Calculated properties

AuInSn2 in P4/mmm was studied in MS2, where its V/N equals 23 Å^3/atom.

Within MACE-MPA-0 (machine-learned potential), SrAgP in P63/mmc is found to have a V/N of 24 Å^3/atom. Experimentally, it has a volume of 23.09 Å³/atom (diffraction).

Within GFN1-xTB (tight binding), SnSi5 in I-4m2 (at 4.5 GPa) is found to have a V/N of 22 Å^3/atom.

Within PBEsol, half-Heusler ZrPdGe is found to have a V/N of 19 Å^3/atom.

Within PBEsol, Na2ZrCl6 in I4/m is found to have a V/N of 27 Å^3/atom.

RbCdInBr6 in P312 was studied in PET-OMAD-S (machine-learned potential), where its V/N equals 36 Å^3/atom.

Within vdW-DF, NaSnCl3 in R3c is found to have a V/N of 30 Å^3/atom.

Within HSE06, Pt4Mg3In5 in P-43m is found to have a V/N of 21 Å^3/atom.

L10 MnNi in P4/mmm was studied in PET-OMat-S (machine-learned potential), where its V/N equals 12 Å^3/atom. Experiment gives it a volume of 11.89 Å³/atom (diffraction).

Within optB88-vdW, In2AlBAs4 in Amm2 (at 1 GPa) is found to have a V/N of 23 Å^3/atom.

InGeTe3 in P-31m was studied in rVV10, where its V/N equals 34 Å^3/atom.

Within r2SCAN, W2GaC in P63/mmc (at 6 GPa) is found to have a V/N of 13 Å^3/atom.

CaScCu2Si2 in P-3m1 was studied in vdW-DF3-opt2, where its V/N equals 17 Å^3/atom.

In2S2Se in I41md was studied in HSE06, where its V/N equals 32 Å^3/atom.

Zr2N2O in C2/m was studied in MACE-MPA-0 (machine-learned potential), where its V/N equals 15 Å^3/atom.

Within MACE-MPA-0 (machine-learned potential), Sr2SbBr in P4/mmm is found to have a V/N of 36 Å^3/atom.

Ag8Al in I4/mmm (under biaxial strain of -3% in the (110) plane) was studied in GFN1-xTB (tight binding), where its V/N equals 18 Å^3/atom.

KNa2Sc3Se6 in Cm was studied in MACE-MPA-0+D3(BJ) (machine-learned potential), where its V/N equals 24 Å^3/atom.

Within HSE06, NaAu in Fm-3m is found to have a V/N of 28 Å^3/atom.

HfTaNbC3 in Imm2 ([100] axis strained uniaxially by -0.5%) was studied in PBEsol, where its V/N equals 11 Å^3/atom.

Within AM05, TaIr2In in Fm-3m is found to have a V/N of 16 Å^3/atom.

Within TPSS, HfCr2SiC4 in P3m1 is found to have a V/N of 12 Å^3/atom.

Within LDA, SrSb2SnO6 in R3 (remark: doubtful: it relaxed to a cell whose proportions differ from the given one's by over 8%) is found to have a V/N of 15 Å^3/atom.

hexagonal-diamond Ge in P63/mmc was studied in MS-PBEl, where its V/N equals 23 Å^3/atom. In experiments on Ge (Fd-3m), the volume is 22.64 Å³/atom (298 K, diffraction).